Computed values

Calculations on KLiAu2S2 in Amm2 (+0.8% biaxial strain in the (001) plane) with DFT (PBE) (remark: without LO-TO splitting) yield a highest phonon wavenumber at q = 0 (without LO–TO splitting) of 321 cm^-1.
Calculations on CuZn in R-3m with MACE-MPA-0 (machine-learned potential) yield a mean atomic volume of 13.1 Å3/atom. In the lab, CuZn (Pm-3m) shows a volume of 12.77 Å³/atom (diffraction).
With DFT (PBEsol), we obtain for ordered NiGe0.25Si0.75 in #146 a wavenumber of the lowest-lying optical phonon at the Brillouin zone centre (negative if imaginary) of 106.8 cm^-1.
With PBE+rVV10L, we obtain for Nb1 O4 V1 in #119 (spins alternating (110) planes) a magnetic moment of 0.00 Bohr magnetons per atom.
Calculations on Pb1 Si1 Zn1 in #194 with DFT (PBE) yield a formation energy from the elements of 0.49 eV per atom.
Calculations on C2 Nb1 Si1 in #156 with DFT (PBEsol) yield a ρ of 4.977 g/cm3, an average nearest-neighbor distance of 1.962 Å, a unit-cell parameter a of 3.196 Å, a unit-cell parameter c of 10.94 Å and an average nearest-neighbor distance at the 4-coordinate Nb site of 2.062 Å.
Calculations on Zn4HfSiO8 in I-4 with DFT (PBEsol) yield a calculated energy band gap of 2.38 eV.
With DFT (PBE), we obtain for Al2 B2 N3 Sb1 in #38 a mean density of states in a window of roughly ±0.2 eV centred on EF of 0.179 states/eV per atom.
Calculations on θ-CuGa2 (-2.25% biaxial strain in the (001) plane) with DFT (PBEsol) (remark: without LO-TO splitting) yield a highest phonon wavenumber at q = 0 (without LO–TO splitting) of 244 cm^-1.
Calculations on Co3 Ni1 Si4 in #4 (+1.5% biaxial strain in the (100) plane) with r2SCAN meta-GGA (remark: doubtful: the average over energy may be far from the value at the Fermi level itself, and can even change the other way) yield a mean density of states in a window of roughly ±0.4 eV centred on EF of 0.364 states/eV per atom.
Calculations on α-gallium phosphate (+2% biaxial strain in the (0001) plane) with PBE+D3(BJ) yield an effective mass of electrons of 0.52 mₑ.
Calculations on Ru3 W1 in #47 with PBE+SOC yield a mean density of states in a window of roughly ±0.2 eV centred on EF of 0.942 states/eV per atom and an average electron speed at the Fermi level of 4.131 10⁵ m/s.
Calculations on Cu1 Hg1 O6 Ta2 in #155 with DFT (PBE) yield a total DOS at the Fermi energy of 0.159 states/eV per atom.
With DFT-LDA, we obtain for stannite-type copper manganese tin sulfide a formation energy from the elements of -0.47 eV per atom.
Calculations on Ga2SeS in P-6m2 (-2.4% uniaxial strain along [1-100]) with PBE+D3(BJ) yield a mean atomic volume of 22.8 Å3/atom.
Calculations on MnFeCo2 in I-4m2 with MEAM (force field) (remark: not the ground state) yield a C44 of 91.59 GPa, a VRH Poisson's ratio of 0.347, a polycrystalline longitudinal elastic wave velocity vl of 5.823 km/s, a shear sound speed (polycrystalline) of 2.822 km/s and an elastic-constant Debye temperature TD of 418.9 K.
With MACE-MPA-0 (machine-learned potential), we obtain for HfZr2TiO8 in P2 a mean atomic volume of 14.0 Å3/atom.
With DFT (PBEsol), we obtain for InGaAl2N4 in Cm (-1.2% uniaxial strain along [010]) a static dielectric constant κ of 10.1.
Calculations on Ge1 Pb2 S3 in #164 (-2.4% biaxial strain in the (0001) plane) with DFT (PBEsol) yield a mean atomic volume of 22.7 Å3/atom.
Calculations on Cd1 Fe1 S2 Sb2 in #6 with SevenNet-l3i5 (machine-learned potential) (remark: without LO-TO splitting) yield a highest phonon wavenumber at q = 0 (without LO–TO splitting) of 289 cm^-1.
Calculations on MnNiGeSn in F-43m with DFT (PBE) yield a mean density of states in a window of roughly ±0.2 eV centred on EF of 0.888 states/eV per atom, an average electron speed at the Fermi level of 3.515 10⁵ m/s, a near-EF spin polarization of -23.12 % and a largest on-site spin moment of 3.603 μ_B.
With MACE-MPA-0 (machine-learned potential), we obtain for Fe6 Ge6 Zr1 in #191 a mean atomic volume of 13.8 Å3/atom. When it is measured, the volume is 13.59 Å³/atom (diffraction).
With PET-OMat-S (machine-learned potential), we obtain for Bi1 Cu3 P1 in #25 a Voigt–Reuss–Hill shear modulus of 18.91 GPa and a polycrystalline Young's modulus (Hill) of 51.71 GPa.
With DFT-LDA, we obtain for C1 Pb1 in #166 a mean density of states in a window of roughly ±0.2 eV centred on EF of 0.338 states/eV per atom and an average electron speed at the Fermi level of 7.725 10⁵ m/s.
With HSE06 hybrid DFT, we obtain for LiCoO2 in P63mc a calculated direct band gap of 4.113 eV.
Calculations on orthorhombic perovskite barium metaplumbate (-1.5% uniaxial strain along [100], other dimensions held) with r2SCAN meta-GGA (remark: doubtful: the gap is so narrow that the bands may be inverted) yield a harmonic mean of the directional hole effective masses of 0.632 mₑ.
With DFT (PBEsol), we obtain for O6 Ti1 V3 in #146 (+0.5% biaxial strain in the (0001) plane) a magnetic moment of 0.12 Bohr magnetons per atom.
Calculations on Pd1 Pt1 Se4 in #14 (-1% biaxial strain in the (001) plane) with rev-vdW-DF2 yield a mean atomic volume of 21.9 Å3/atom.
With PET-OMat-S (machine-learned potential), we obtain for Mo1 Ru1 in #221 (remark: doubtful: the cell is unstable against strain in DFT) a C11 of 47.88 GPa, a C12 of 351.6 GPa and a C44 of 80.51 GPa.
Calculations on HfSnTe4 in I-4 (+1.2% biaxial strain in the (001) plane) with DFT (PBE) yield a harmonic mean of the directional hole effective masses of 0.519 mₑ, a strain energy of 0.124 meV/atom and an average in-plane stress (tensile positive) of 0.075 GPa.
Calculations on As1 Ga4 P2 Sb1 in #82 (+1.6% biaxial strain in the (110) plane) with PBE+D3 yield a calculated energy band gap of 0.59 eV.
With MACE-MPA-0 (machine-learned potential), we obtain for Co6 Fe2 Ni1 Si3 in #139 a mean atomic volume of 11.0 Å3/atom.